Calculated properties

crystal & space group & system & functional & result & measured \\
\hline
PtTiSe4 & No. 164 & -2% biaxial strain in the (0001) plane & rev-vdW-DF2 & a-axis lattice constant 3.586 Å; lattice constant c 11.41 Å; D_calc 7.305 g/cm^3; ⟨dNN⟩ 2.536 Å; shortest Se nearest-neighbour distance 2.501 Å; largest Se–ligand distance in the first coordination shell 2.571 Å & - \\
NbP & I41md & - & PBEsol & a-axis lattice constant 3.319 Å; lattice constant c 11.28 Å; D_calc 6.621 g/cm^3; ⟨dNN⟩ 2.517 Å; shortest P nearest-neighbour distance 2.517 Å; largest P–ligand distance in the first coordination shell 2.523 Å & a = 3.334, c = 11.378 Å (β, NbAs type), density 6.48 g/cm³ (β) \\
tetragonal SnP & - & -2% biaxial strain in the (001) plane & PBE & a-axis lattice constant 3.790 Å; lattice constant c 6.179 Å; D_calc 5.600 g/cm^3; ⟨dNN⟩ 2.630 Å; shortest P nearest-neighbour distance 2.630 Å; largest P–ligand distance in the first coordination shell 2.719 Å & SnP (GeP type, tetragonal, I4mm): density 5.68 g/cm³ (high-pressure phase quenched to ambient, powder X-ray diffraction); unstrained SnP (I4mm): a = 3.831, c = 5.963 Å \\
ZrSnO4 & Cmmm & -1% biaxial strain in the (010) plane & PBEsol & a-axis lattice constant 6.733 Å; lattice parameter b 6.889 Å; lattice constant c 3.180 Å; D_calc 6.168 g/cm^3; ⟨dNN⟩ 2.061 Å; shortest Sn nearest-neighbour distance 2.047 Å & - \\
RuNi & R-3m & - & PBEsol & a-axis lattice constant 2.587 Å; lattice constant c 12.45 Å; D_calc 11.03 g/cm^3; ⟨dNN⟩ 2.557 Å & - \\
WTaS2Se2 & No. 156 & - & r²SCAN+rVV10 & a-axis lattice constant 3.311 Å; lattice constant c 12.71 Å; D_calc 8.072 g/cm^3; ⟨dNN⟩ 2.479 Å; shortest W nearest-neighbour distance 2.430 Å; largest W–ligand distance in the first coordination shell 2.541 Å & - \\
ordered W0.5Mo0.5O3 & No. 123 & at 2.5 GPa & PBE & a-axis lattice constant 3.807 Å; lattice constant c 7.613 Å; D_calc 5.656 g/cm^3; ⟨dNN⟩ 1.902 Å; shortest Mo nearest-neighbour distance 1.900 Å; largest Mo–ligand distance in the first coordination shell 1.903 Å & - \\
GeSb2SeTe3 & No. 44 & at 1 GPa & r2SCAN & a-axis lattice constant 5.908 Å; lattice parameter b 6.029 Å; lattice constant c 12.11 Å; D_calc 5.992 g/cm^3; ⟨dNN⟩ 2.768 Å; shortest Se nearest-neighbour distance 2.433 Å & - \\
TiCrCo4 & F-43m & - & PBE & a-axis lattice constant 6.633 Å; D_calc 7.639 g/cm^3; ⟨dNN⟩ 2.474 Å; shortest Cr nearest-neighbour distance 2.749 Å; largest Cr–ligand distance in the first coordination shell 2.872 Å & - \\
orthorhombic TaLaO4 & - & +2.4% biaxial strain in the (001) plane & PBEsol & a-axis lattice constant 4.039 Å; lattice parameter b 15.02 Å; lattice constant c 5.485 Å; D_calc 7.665 g/cm^3; ⟨dNN⟩ 2.034 Å; shortest Ta nearest-neighbour distance 1.925 Å & TaLaO4 (Cmc21): a = 3.935, b = 14.757, c = 5.633 Å (diffraction, on the paper's own axes) \\
Mn3Ba2As4 & No. 23 & - & PBE & a-axis lattice constant 5.875 Å; lattice parameter b 11.79 Å; lattice constant c 12.45 Å & - \\
ordered Hf0.25Zr0.25Ti0.5O2 & No. 6 & - & PBE & a-axis lattice constant 6.170 Å; lattice parameter b 3.649 Å; lattice constant c 6.877 Å; D_calc 5.694 g/cm^3; ⟨dNN⟩ 1.911 Å; angle between the a and c axes of the conventional cell 111.6 degrees & - \\
Ta2ScYO8 & No. 3 & +1.6% biaxial strain in the (001) plane & PBEsol & a-axis lattice constant 5.040 Å; lattice parameter b 5.741 Å; lattice constant c 5.112 Å; D_calc 7.010 g/cm^3; ⟨dNN⟩ 1.970 Å; shortest Ta nearest-neighbour distance 1.897 Å & - \\
InLaN2 & No. 123 & - & r2SCAN & a-axis lattice constant 3.587 Å; lattice constant c 4.978 Å; D_calc 7.304 g/cm^3; ⟨dNN⟩ 2.489 Å & - \\
CdS & P63/mmc & +1% uniaxial strain along [11-20] & PBEsol & a-axis lattice constant 3.810 Å; lattice constant c 6.361 Å; D_calc 5.957 g/cm^3; ⟨dNN⟩ 2.708 Å; shortest S nearest-neighbour distance 2.708 Å; largest S–ligand distance in the first coordination shell 2.727 Å & unstrained CdS (wurtzite, zincblende): density 4.82 g/cm³ (300 K) \\
AlGa2ScO6 & No. 8 & +1.5% biaxial strain in the (001) plane & LDA & a-axis lattice constant 12.39 Å; lattice parameter b 3.080 Å; lattice constant c 5.750 Å; D_calc 4.787 g/cm^3; ⟨dNN⟩ 1.858 Å; shortest Al nearest-neighbour distance 1.892 Å & - \\
CsPbIClBr & Pmmm & - & PBEsol & a-axis lattice constant 5.604 Å; lattice parameter b 5.903 Å; lattice constant c 6.296 Å; D_calc 4.643 g/cm^3; ⟨dNN⟩ 3.155 Å; shortest Cl nearest-neighbour distance 2.802 Å & - \\
CaNiV3O10 & P-1 & - & PBE+U & a-axis lattice constant 6.192 Å; lattice parameter b 7.352 Å; lattice constant c 9.025 Å & - \\
Sr2HfRuO6 & P4/mmm & +1.5% biaxial strain in the (110) plane & PBE & a-axis lattice constant 5.746 Å; lattice constant c 4.118 Å; D_calc 6.728 g/cm^3; ⟨dNN⟩ 2.188 Å; shortest Ru nearest-neighbour distance 1.978 Å; largest Ru–ligand distance in the first coordination shell 2.059 Å & - \\
CoCu4O3 & No. 46 & - & PBE+U & a-axis lattice constant 7.337 Å; lattice parameter b 5.847 Å; lattice constant c 10.13 Å & - \\
NiNbSi4 & No. 22 & at 8 GPa & PBE & a-axis lattice constant 4.545 Å; lattice parameter b 7.914 Å; lattice constant c 8.829 Å; D_calc 5.521 g/cm^3; ⟨dNN⟩ 2.563 Å; shortest Si nearest-neighbour distance 2.556 Å & - \\
ordered Ga0.5Al0.5N & No. 6 & -1.2% biaxial strain in the (010) plane & PBEsol & a-axis lattice constant 7.366 Å; lattice parameter b 3.173 Å; lattice constant c 7.368 Å; D_calc 4.822 g/cm^3; ⟨dNN⟩ 1.898 Å; shortest Ga nearest-neighbour distance 1.924 Å & - \\
ordered Sn0.5Ge0.25Si0.25 & No. 25 & -2.25% uniaxial strain along [100] & PBE & a-axis lattice constant 4.190 Å; lattice parameter b 4.352 Å; lattice constant c 6.237 Å; D_calc 4.936 g/cm^3; ⟨dNN⟩ 2.573 Å; shortest Si nearest-neighbour distance 2.494 Å & - \\
thortveitite-type V2Cd2O7 & - & -1.2% biaxial strain in the (001) plane & r2SCAN & a-axis lattice constant 6.974 Å; lattice parameter b 8.954 Å; lattice constant c 5.068 Å; D_calc 4.713 g/cm^3; ⟨dNN⟩ 1.807 Å; shortest O nearest-neighbour distance 1.703 Å & V2Cd2O7 (C2/m): a = 7.079, c = 4.976 Å (powder X-ray diffraction, on the paper's own axes) \\